{"compound": "NaAlGe2O6 clinopyroxene", "method": "the RPA on the volume (on PBEsol's orbitals)", "volume in the random-phase approximation [Å³/atom]": 11.07}
{"compound": "BaAl2Te4", "space_group": "No. 40", "method": "r2SCAN+rVV10", "average volume per atom [Å³/atom]": 35.6, "measured": "BaAl2Te4 (P4/nbm): volume = 34.77 Å³/atom (diffraction)"}
{"compound": "antiperovskite tetracobalt nitride", "system": "double counting: fixed, kelvin: 600", "method": "PBEsol+DMFT at 600 K with a fixed double counting, paramagnetic", "E_g (DMFT, paramagnetic) [eV]": 0.0, "maximum persistent local magnetic moment along one axis in the paramagnetic state (DMFT) [μB]": 1.6, "largest equal-time local moment along one axis in DMFT [μB]": 1.90}
{"compound": "Ag3P11", "space_group": "No. 8", "method": "HSE", "calculated E_g [eV]": 1.44}
{"compound": "CaCu5-type lanthanum pentanickel", "method": "r²SCAN", "average volume per atom [Å³/atom]": 14.0, "measured": "volume = 14.42 Å³/atom (diffraction)"}
{"compound": "Tl2Cu2HfTe4", "space_group": "No. 21", "method": "r2SCAN+rVV10", "E_f [eV atom⁻¹]": -0.45}
{"compound": "CsBiFe2O5", "space_group": "P2/c", "method": "PBE+U", "average volume per atom [Å³/atom]": 16.3}
{"compound": "Ba6Mn2PdTe3O18", "space_group": "No. 164", "method": "HSE", "magnetization M [μ_B/atom]": 0.00}
{"compound": "LiLa2DyS5", "space_group": "Cmc21", "method": "GGA-PBE", "remark": "4f moments left out", "magnetization M [μ_B/atom]": 0.00}
{"compound": "CsTaSe3", "space_group": "Cmc21", "method": "r2SCAN+rVV10", "E_f [eV atom⁻¹]": -1.18}
{"compound": "BaGa2SiSe6", "space_group": "P1", "method": "GW (G₀W₀@r2SCAN)", "calculated E_g [eV]": 3.56, "measured": "BaGa2SiSe6 (trigonal, R3): band gap = 2.88 eV"}
{"compound": "MgPt3O6", "space_group": "Cmmm", "method": "r²SCAN", "calculated smallest valence-to-conduction band separation at the same k-point [eV]": 0.56}
{"compound": "ScSeI", "space_group": "No. 59", "method": "DD-r2SCANH with spin-orbit coupling", "calculated E_g [eV]": 2.45}
{"compound": "RbPS3", "space_group": "No. 160", "method": "r²SCAN", "E_f [eV atom⁻¹]": -0.76}
{"compound": "La4C2Cl5", "space_group": "No. 71", "method": "r2SCAN+rVV10", "crystallographic density D_x [g/cm^3]": 4.67, "E_hull (compound itself excluded from the hull) [meV per atom]": -34, "E_coh per atom [eV atom⁻¹]": 5.57, "density of states at the Fermi level [per eV per atom]": 0.19}
{"compound": "K2Ni3F9", "space_group": "No. 164", "method": "r2SCAN+U", "crystallographic density D_x [g/cm^3]": 3.90, "E_hull (compound itself excluded from the hull) [meV per atom]": 43, "density of states at the Fermi level [per eV per atom]": 0.14}
{"compound": "Li2BaSrI6", "space_group": "Amm2", "method": "HSE", "calculated smallest valence-to-conduction band separation at the same k-point [eV]": 4.39}
{"compound": "GdRu2B2", "space_group": "No. 70", "method": "r²SCAN", "magnetization M [μ_B/atom]": 1.40}
{"compound": "SrTi2N2Br4", "space_group": "No. 11", "method": "HSE", "calculated E_g [eV]": 1.48}
{"compound": "CaP", "space_group": "P-62m", "method": "GGA-PBE", "crystallographic density D_x [g/cm^3]": 2.44, "E_hull (compound itself excluded from the hull) [meV per atom]": -36, "E_coh per atom [eV atom⁻¹]": 3.81}
{"compound": "Sr2CaBr6", "space_group": "No. 60", "method": "r2SCAN+rVV10", "E_hull (compound itself excluded from the hull) [meV per atom]": 34}
{"compound": "alpha-calcium difluoride", "method": "the RPA on formation and cohesion (on r2SCAN's orbitals)", "compound formation energy from RPA total energies [eV atom⁻¹]": -4.19, "E_coh (RPA) [eV atom⁻¹]": 5.20, "measured": "formation enthalpy = -290.3 kcal/mol, cohesive energy = 5.35 eV per atom"}
{"compound": "lithium tetrafluoroberyllate", "space_group": "No. 62", "method": "r2SCAN0", "average volume per atom [Å³/atom]": 8.8, "measured": "Li2BeF4 (R-3): volume = 10.82 Å³/atom (diffraction)"}
{"compound": "PtSnS", "space_group": "No. 29", "method": "r2SCAN+rVV10", "incompressibility [GPa]": 132}
{"compound": "Rb2LiCuTe2", "space_group": "No. 115", "method": "GGA-PBE", "crystallographic density D_x [g/cm^3]": 4.40, "E_hull (compound itself excluded from the hull) [meV per atom]": 45, "E_coh per atom [eV atom⁻¹]": 2.70}
{"compound": "MnSe2O5", "space_group": "No. 15", "method": "PBEsol+DMFT at 600 K", "magnetic-ion contribution to the states at the poorer edge of the DMFT gap (0 if there is no gap or a wide band sets it) [%]": 2, "site-averaged persistent magnetic moment μ_Mn in DMFT [μB]": 4.9}
{"compound": "ordered Cs0.75Rb0.25Br", "space_group": "No. 229", "method": "HSEsol", "average volume per atom [Å³/atom]": 37.4}
{"compound": "BaMnRhP2", "space_group": "No. 129", "method": "r²SCAN", "crystallographic density D_x [g/cm^3]": 5.77, "E_hull (compound itself excluded from the hull) [meV per atom]": 9, "E_coh per atom [eV atom⁻¹]": 4.56, "density of states at the Fermi level [per eV per atom]": 0.59}
{"compound": "Sn2Ge5Te2I10", "space_group": "No. 164", "method": "r2SCAN+rVV10", "crystallographic density D_x [g/cm^3]": 5.27, "E_hull (compound itself excluded from the hull) [meV per atom]": 28, "E_coh per atom [eV atom⁻¹]": 2.76}
{"compound": "ThRuIrAs2", "space_group": "P4/nmm", "method": "r²SCAN", "average volume per atom [Å³/atom]": 18.3}
{"compound": "Sc2CrFeSi2", "space_group": "P21/m", "system": "no spin", "method": "r²SCAN", "E_f [eV atom⁻¹]": -0.43}
{"compound": "TlInI2", "space_group": "No. 51", "method": "r2SCAN+rVV10", "E_f [eV atom⁻¹]": -0.62}